{"formula": "FeMn₃Ni₃", "sg": "R3m, #160", "case": "[0001] axis strained uniaxially by -1.6%", "xc": "MEAM (force field)", "volume [Å³/atom]": 12}
{"formula": "AlSbSn", "sg": "P3̄m1, #164", "xc": "r²SCAN", "density [g/cm³]": 4.633, "mean distance to the nearest neighbour [Å]": 2.698, "lattice constant a [Å]": 4.485, "lattice constant c [Å]": 11.01, "mean distance from the Sn site to its 4 nearest neighbours [Å]": 2.790}
{"formula": "NbO₄W", "sg": "I4₁md, #109", "xc": "rMGGAC", "density of states within about 0.4 eV of the Fermi level [states/eV per atom]": 0.319}
{"formula": "CaTlInPbI6", "sg": "R3", "xc": "PET-OMat-S (machine-learned potential)", "elastic constant C44 [GPa]": 6.71, "Poisson's ratio (Hill average)": 0.377, "longitudinal speed of sound in a polycrystal [km/s]": 2.054, "transverse speed of sound in a polycrystal [km/s]": 0.912, "elastic Debye temperature [K]": 85.30}
{"formula": "body-centered cubic Ag₃O₄P", "case": "[001] axis strained uniaxially by -1.6%", "xc": "r²SCAN", "volume [Å³/atom]": 14, "observed": "unstrained Ag3O4P (P-43n): volume 13.68 Å³/atom (diffraction)"}
{"formula": "Au₂Si", "sg": "Fm3̄m, #225", "xc": "GGA-PBEsol", "bulk modulus [GPa]": 139}
{"formula": "Li₅O₅P", "sg": "C2/m, #12", "xc": "MACE-MPA-0 (machine-learned potential)", "lowest optical phonon at the zone centre (negative if imaginary) [cm⁻¹]": -473.6}
{"formula": "Al₃NiY₃Zn₂", "sg": "P6̄2m, #189", "xc": "r²SCAN", "volume [Å³/atom]": 19}
{"formula": "AlInMgO₆Pb", "sg": "R3, #146", "xc": "r²SCAN+rVV10", "energy of formation [eV/atom]": -2.2}
{"formula": "AlIn₅N₇Y", "sg": "R3m, #160", "xc": "SCAN", "computed band gap [eV]": 1.0}
{"formula": "InGa4N3Sb2", "sg": "Imm2", "xc": "DFT-LDA", "density of states within about 0.2 eV of the Fermi level [states/eV per atom]": 0.307}
{"formula": "Cs2CaZn2S4", "sg": "C2/m", "case": "+2% uniaxial strain along [010]", "xc": "HSE", "longest distance from Zn to its first shell of neighbours [Å]": 2.457, "mean transverse strain [%]": -0.459}